First-principles data

hexagonal diamond Sn [P63/mmc], -0.5% biaxial strain in the (0001) plane
functional: vdW-DF2
average volume per atom: 40.1 Å³/atom
lab value: unstrained Sn (I41/amd): volume = 27.05 Å³/atom (diffraction)

SrNa2GeI6 [R3, No. 146], at the lattice parameters of Na2SrSnI6
functional: DFT-PBEsol
total (electronic + ionic) dielectric constant: 13.1